Simulation summary

[AM05] Sc3As2S (010) surface in Immm, no. 71, 10.7 Å thick (remark: doubtful): DOS within ~0.2 eV of E_F = 0.264 states/eV per atom
[PET-OMat-S (machine-learned potential)] Mn3CrMo2 in R-3m, no. 166, W_Mo, 1 in every 8 substituted: substitution energy E_sub = -0.07 eV
[LDA+SOC] Rh2CeGe2 (100) surface in I4/mmm, no. 139, 6.2 Å thick: DOS within ~0.2 eV of E_F = 2.360 states/eV per atom, largest atomic spin magnetic moment = 0.746 μ_B, maximum on-site orbital magnetic moment (absolute value) = 0.974 μ_B
[HSE06 hybrid DFT] Mo4Hf2CN5 in C2, no. 5, neutral Mo_Hf, 36-atom host supercell, chemical potentials taken from the elemental phases (remark: doubtful: it includes the strain energy of another functional's geometry): energy of formation = 1.64 eV
[r2SCAN meta-GGA] neptunium monotelluride (NpTe) in Pm-3m, no. 221, P_Te, 1 in every 16 substituted: DOS within ~0.4 eV of E_F = 0.650 states/eV per atom, spin polarisation in the vicinity of the Fermi level = 64.12 %, net spin magnetic moment per cell = 76.42 μ_B, largest atomic spin magnetic moment = 4.328 μ_B
[TASK] ZnCs2F5 in P4/mmm, no. 123, neutral V_F (6-fold site), 32-atom supercell: DOS within ~0.4 eV of E_F = 0.462 states/eV per atom
[HSE12s] MnFrBr3 in P6_3/mmc, no. 194 (remark: not the ground state): theoretical E_gap = 4.52 eV
[r2SCAN meta-GGA] PdFe3Ti4 in P4/mmm, no. 123, Mn_Fe (site 1 of 3), 1 in every 12 substituted (remark: doubtful): lattice parameter along the a axis = 4.314 Å, cell parameter along the c axis = 6.100 Å, average nearest-neighbor distance at the 8-coordinate dopant site = 2.650 Å, change in cell volume per atom = 1.194 %
[DFT-LDA] Cu5Co2 (11-20) surface in R-3m, no. 166, 6.2 Å thick: magnetic moment per atom = 0.47 μB per atom
[DFT (PBEsol)] Ag2CuAl4 in R3m, Sn substituting for Al (next to 3 Ag, 6 Al and 3 Cu), 1 in 16: substitution energy E_sub = 0.49 eV
[DFT (PBEsol)] InZr5 in P-62m, no. 189, Mo_Zr (next to 2 In and 10 Zr), 1 in every 30 substituted: DOS within ~0.4 eV of E_F = 1.048 states/eV per atom
[MACE-MPA-0 (machine-learned potential)] FePd3Au in C2/c: lowest zone-centre optic mode frequency (negative when imaginary) = 48.84 cm⁻¹
[HSE06 hybrid DFT] BiAg2O3 in Pnn2, no. 34 (remark: doubtful): theoretical largest E_g near the Fermi energy = 1.823 eV; vs lab value: band gap 1.25 eV (orthorhombic Pnn2, ceramic, spectroscopic ellipsometry)
[optB88-vdW] Ga2AgSc2 (100) surface in P4/mbm, no. 127, 6.7 Å thick: DOS within ~0.2 eV of E_F = 1.171 states/eV per atom
[r2SCAN+rVV10] tetragonal zinc orthotitanate: theoretical largest E_g near the Fermi energy = 2.773 eV, theoretical gap between the highest occupied and lowest unoccupied levels = 2.773 eV; vs lab value: Zn2TiO4 (cubic inverse spinel, Fd-3m): optical gap 3.44 eV (direct Tauc plot, phase assigned within multiphase powder, diffuse reflectance Tauc plot)
[DFT (PBEsol)] Ga3InAsSb3 in Cm, no. 8: DOS within ~0.4 eV of E_F = 0.401 states/eV per atom
[r2SCAN+SOC] In3Au4Sb in Pmm2, no. 25, Hg_Au (next to 2 Au, 3 In and 4 Sb), 1 in every 16 substituted (remark: doubtful: it includes the strain energy of another functional's geometry): substitution energy E_sub = 0.41 eV
[DFT (PBEsol)] RuCa2Si2 (010) surface in C2/m, no. 12, 8.5 Å thick: workfunction = 3.46 eV
[DFT (PBEsol)] Rh5FeMg4 (101) surface in P4/mmm, no. 123, 12.0 Å thick: DOS within ~0.2 eV of E_F = 0.632 states/eV per atom, largest atomic spin magnetic moment = 3.222 μ_B
[r2SCAN meta-GGA] WIr2Ga in P4/mmm: DOS within ~0.2 eV of E_F = 0.338 states/eV per atom, average Fermi velocity = 6.997 10⁵ m/s
[DFT-LDA] Ag2Cd3HgAl2S8 in Pm: theoretical E_gap = 0.81 eV
[DFT (PBEsol)] Ni2PtRu (100) surface in I-4m2, no. 119, 5.4 Å thick: γ_surf = 2.77 J/m^2
[DFT (PBEsol)] Fe2CaSiP (100) surface in I4mm, no. 107, 5.8 Å thick: avg. NN distance r_NN = 2.346 Å, slab thickness d between the centres of the outermost atoms = 4.074 Å, shortest interatomic distance = 2.142 Å
[rev-vdW-DF2] SnHgSe2 in R3m, neutral Se vacancy (next to 3 Hg), 28-atom cell, from the pure elements: energy of formation = 1.19 eV